According to r2SCAN+rVV10, KLaO2 (space group R-3m) has a magnetic moment per atom of 0.00 Bohr magnetons per atom.
According to r2SCAN+rVV10, Rb2TeCl4 (space group I4/mmm) has a calculated bandgap of 2.32 eV.
At the hybrid DFT (HSE06) level, Cu8AgBa7Si16O48 (space group P1) shows a calculated min. direct gap of 1.75 eV, a calculated density of 4.17 g/cm^3 and an energy relative to competing phases of 21 meV/atom.
At the DFT (r2SCAN) level, the (001) surface of lithium nickel hydride (LiNi2H3) (space group I4/mmm) shows an E_ad (intact H2, r2SCAN) of -0.18 eV.
According to r2SCAN+rVV10, scandium telluride (Sc11Te16) (space group P2/m) has a shear modulus G of 30 GPa and a Young's modulus E of 74 GPa.
According to DFT (r2SCAN), intermetallic Lu2ZrWRu4 (space group R-3m) has a B_0 of 192 GPa.
According to r2SCAN, against HSE06's band edges, K on Zn's site in Cs2Zn3S4 (space group Ibam) has an acceptor ionization energy of 1.09 eV.
In experiments on Cu3VO4 (I-42m), the optical gap is 1.17 eV (roughly, at an unstated temperature, by diffuse reflectance, on a powder). At the hybrid DFT (HSE06) level, Cu3VO4 (space group I-42m) shows a calculated bandgap of 1.80 eV.
According to DFT (r2SCAN), Zr5TaN6 (space group C2/m) has a calculated bandgap of 0.00 eV.
At the DFT (r2SCAN) level, AcLa2BC2N (space group Cmcm) shows a calculated bandgap of 0.00 eV.
According to DFT (r2SCAN), CaSrBaLi4Si2N6 (space group C2) has a calculated density of 3.95 g/cm^3, an energy relative to competing phases of 11 meV/atom and a cohesive energy of the solid of 4.42 eV atom⁻¹.
According to the study of doping limits (r2SCAN, against HSE06's band edges), Ca3C3Se (space group P-6m2) has an n-type Fermi-level pinning position below the conduction band edge of -0.34 eV, a p-type Fermi-level pinning energy above the valence-band maximum of 0.77 eV and a larger of the n-type and p-type doping limits of 0.77 eV.